Task: estimate the HSE06 result for GeSi3 (space group P-3m1) (remark: without LO-TO splitting).
Answer: maximum zone-center phonon frequency (no LO-TO splitting) 508 1/cm
In the lab, Si0.75Ge0.25 (diamond-type random alloy, Fd-3m) shows a highest zone-centre phonon of 502 cm⁻¹ (film, 300 K, Raman scattering).

Q: What does r2SCAN give for RuPtO4 (space group Cmmm) (+2.4% biaxial strain in the (001) plane)?
A: The V/N is 11 A^3/atom.

Task: estimate the vdW-DF3-opt2 result for BiSbTe3 (space group Pmn21) (remark: doubtful: it includes the strain energy of another functional's geometry).
Answer: E_form -0.1 eV atom⁻¹

Task: estimate the MACE-MPA-0 (machine-learned potential) result for TiNb3 (space group Fm-3m) (remark: without LO-TO splitting).
Answer: maximum zone-center phonon frequency (no LO-TO splitting) 210 1/cm

Task: estimate the r2SCAN result for LaIrCuZn (space group R3m) (on the lattice of SrIrCuZn).
Answer: average DOS within approximately ±0.2 eV of the Fermi level 0.457 states/eV per atom and mean Fermi speed 4.492 10⁵ m/s

Q: What does PBEsol give for GaAlB2As4 (space group Pm)?
A: The longitudinal sound speed in the polycrystalline material is 5.993 km s⁻¹, the transverse wave speed c_T in a polycrystalline solid is 3.579 km s⁻¹ and the Θ_D (elastic) is 449.9 K.

Q: What does HISS give for TiRh (space group P2/m)?
A: The average DOS within approximately ±0.2 eV of the Fermi level is 0.532 states/eV per atom.

Q: What does r2SCANh give for ScSbS2 (space group P1)?
A: The calculated E_g^dir is 1.830 eV.

Q: What does r2SCAN give for RhNiAl2 (space group Cmmm)?
A: The average DOS within approximately ±0.2 eV of the Fermi level is 0.518 states/eV per atom, the mean Fermi speed is 5.162 10⁵ m/s, the Drude ħω_p (rms average over x, y and z) is 6.010 eV and the ρ_0λ averaged over transport directions is 8.596 10⁻¹⁶ Ω m².

Task: estimate the LDA result for Co4Al3Si (space group P4/mmm).
Answer: magnetic moment 0.0 μB per atom

Q: What does SCAN+rVV10 give for Ca2MgSe3 (space group P-3m1)?
A: The E_form is -2.0 eV atom⁻¹.

Task: estimate the LDA result for gamma-MgH2 (space group Pbcn) (started as Pca21).
Answer: calculated band gap 3.3 eV

Task: estimate the PBEsol+DMFT result for PtNiGe2Si2 (space group R-3m).
Answer: largest lasting magnetic moment of any d shell in the paramagnetic regime 0.019 μB, largest instantaneous d-shell moment m_inst 0.988 μB and quasiparticle mass enhancement factor m*/m_b 1.057

Q: What does PBEsol give for MgRh6Si4 (space group P-6m2)?
A: The elastic stiffness c33 is 278.3 GPa, the elastic stiffness c44 is 107.8 GPa, the Poisson's ratio (Hill) is 0.328, the longitudinal sound speed in the polycrystalline material is 6.331 km s⁻¹, the transverse wave speed c_T in a polycrystalline solid is 3.201 km s⁻¹ and the Θ_D (elastic) is 444.3 K.

Q: What does EAM (force field) give for γ′-trinickel aluminide (+3.6% biaxial strain in the (110) plane, other dimensions held)?
A: The lowest ω_opt(Γ) (< 0 if imaginary) is 188.1 1/cm.

Task: estimate the PET-MAD-S 1.6 (machine-learned potential) result for ScAgSSe (space group R3m).
Answer: elastic stiffness c44 10.62 GPa, Poisson's ratio (Hill) 0.355, longitudinal sound speed in the polycrystalline material 4.360 km s⁻¹, transverse wave speed c_T in a polycrystalline solid 2.068 km s⁻¹ and Θ_D (elastic) 245.7 K

Task: estimate the PET-OMat-S (machine-learned potential) result for Mg2ZrCu (space group I4/mmm).
Answer: V/N 19 A^3/atom

Q: What does PBEsol+DMFT give for TaVIr6Al4 (space group I4/mmm)?
A: The largest lasting magnetic moment of any d shell in the paramagnetic regime is 0.579 μB, the largest instantaneous d-shell moment m_inst is 1.958 μB and the quasiparticle mass enhancement factor m*/m_b is 1.286.

Q: What does PBEsol give for Cs2AuP (space group Cmcm) (remark: doubtful)?
A: The low-frequency dielectric constant is 16.

Task: estimate the PBEsol result for HfTi3CN3 (space group Pm-3m).
Answer: theoretical density 7.775 g/cm³, average nearest-neighbor distance 2.157 angstrom, cell parameter a 4.315 angstrom and avg. NN distance at the Ti site (6 neighbors) 2.157 angstrom

Q: What does HISS give for InGeS3 (space group C2/m) (-3% biaxial strain in the (001) plane)?
A: The calculated band gap is 2.4 eV.

Q: What does r2SCAN give for cinnabar mercury telluride (+3.6% shear strain between [11-20] and [0001]) (remark: without LO-TO splitting)?
A: The maximum zone-center phonon frequency (no LO-TO splitting) is 180 1/cm.
Experimentally, HgTe (zinc blende, F-43m) has a highest zone-centre phonon of 116 cm⁻¹ (film, 1.5 K, resonant Raman scattering).

Task: estimate the HSE06 result for RuCoAl2 (space group Fm-3m).
Answer: calculated band gap 0.0 eV

Task: estimate the r2SCAN+D3(BJ) result for SiSSe (space group C2/m) (-3% biaxial strain in the (001) plane).
Answer: calculated band gap 2.5 eV